DFT (PBEsol) run on SnSe2, 2D form finished: calculated smallest direct gap = 1.109 eV
PBEsol+D3 run on SiO2 [I41/amd, No. 141] finished: energy of formation = -2.85 eV/atom; vs measured: SiO2 (low quartz (α-quartz), P3121): formation enthalpy -910.9 kJ/mol, or -3.147 eV/atom (298 K)
DFT (PBEsol) run on rock-salt LuBi, ε_[111] = -0.8%, uniaxial finished: lattice constant a = 6.127 Å, density = 11.09 g/cm³, mean distance to the nearest neighbour = 3.063 Å, shortest distance from Bi to its first shell of neighbours = 3.063 Å, longest distance from Bi to its first shell of neighbours = 3.063 Å, mean transverse strain = 0.270 %; vs measured: unstrained LuBi (NaCl type, Fm-3m): a = 6.156 Å
DFT (PBEsol) run on La2CrO6 [I-42m, No. 121] (remark: doubtful) finished: mean electron mass = 1.40 m_e
DFT (PBEsol) run on GaAl5N6 [R3, No. 146] finished: volume = 10.8 Å³/atom
PET-OMat-S (machine-learned potential) run on pseudobrookite MgTi2O5 finished: volume = 11.7 Å³/atom; vs measured: volume 11.37 Å³/atom (diffraction)
PBE+D3(BJ) run on 4H-SnS2 finished: elastic constant C33 = 30.75 GPa, elastic constant C44 = 11.42 GPa
DFT (PBE) run on cubic Laves phase LaNi2 finished: lattice constant a = 7.376 Å, density = 8.486 g/cm³, mean distance to the nearest neighbour = 2.758 Å, shortest distance from Ni to its first shell of neighbours = 2.608 Å, longest distance from Ni to its first shell of neighbours = 2.608 Å; vs measured: a = 7.387 Å (MgCu2 type)
DFT (PBE) run on PtNi3Ge2Si2 [Pm], +1.5% biaxial strain in the (001) plane finished: volume = 14.0 Å³/atom
SevenNet-l3i5 (machine-learned potential) run on Hf4ZrCN4 [R3m, No. 160] finished: elastic constant C44 = 148.0 GPa, Poisson's ratio (Hill average) = 0.285, longitudinal speed of sound in a polycrystal = 5.979 km/s, transverse speed of sound in a polycrystal = 3.276 km/s, elastic Debye temperature = 475.3 K
HSE06@PBE run on Cs2SiCl3I3 [R3m, No. 160] finished: calculated smallest direct gap = 1.929 eV
DFT (PBE) run on Sr2CuO3 [Immm, No. 71], (001) biaxial strain, ε = -2.4% finished: density of states within about 0.2 eV of the Fermi level = 0.129 states/eV per atom, energy relative to the unstrained cell = 10.15 meV/atom, mean in-plane stress, positive in tension = -4.579 GPa
DFT (PBE) run on LaAuAl3 [I4mm, No. 107] finished: resistivity times mean free path, ρλ (along c) = 23.52 10⁻¹⁶ Ω m²
SevenNet-l3i5 (machine-learned potential) run on ordered ZnGa0.5Al1.5O4 [Cm, No. 8] finished: shear modulus (Hill average) = 61.37 GPa, Young's modulus (Hill average) = 165.7 GPa
DFT (PBE) run on NiZr [Pm-3m, No. 221] finished: energy of formation = -0.37 eV/atom; vs measured: NiZr (Cmcm): formation enthalpy -101 kJ/mol (give or take 0.016, by direct synthesis calorimetry)
PBE0 run on ordered AlTe0.5Se0.25S0.25 [Pm, No. 6] finished: calculated smallest direct gap = 2.905 eV
DFT (PBEsol) run on ordered Sn0.375Si0.625 [Amm2, No. 38] finished: volume = 24.9 Å³/atom
DFT (PBE) run on PtNi3SiGe3 [Pm, No. 6] finished: density of states within about 0.2 eV of the Fermi level = 0.313 states/eV per atom
GW (G0W0 from PBE) run on InGaN2 [P3m1] finished: calculated band gap = 0.87 eV; vs measured: In0.5Ga0.5N (alloy, wurtzite, P63mc): band gap 1.75 eV (film, 295 K, optical absorption)
PBE+U run on Li3SbNi2O6 [C2/m, No. 12] finished: volume = 9.6 Å³/atom; vs measured: volume 9.40 Å³/atom (298 K, diffraction)
DFT (PBEsol) run on ordered Sn0.375Si0.125Ge0.5 [Cm, No. 8] finished: shortest distance from Ge to its first shell of neighbours = 2.474 Å, longest distance from Ge to its first shell of neighbours = 2.649 Å
r2SCAN meta-GGA run on KTeSeO6 [Imma, No. 74] finished: calculated band gap = 0.00 eV
AM05 run on MnBi2Te4 [R-3m, No. 166] (remark: doubtful: it includes the strain energy of another functional's geometry) finished: energy of formation = -0.13 eV/atom
r2SCAN+D3(BJ)-ATM run on ordered Hf0.75Zr0.25N [Cmmm, No. 65], lattice parameters set to Hf3TiN4 values finished: bulk modulus = 345 GPa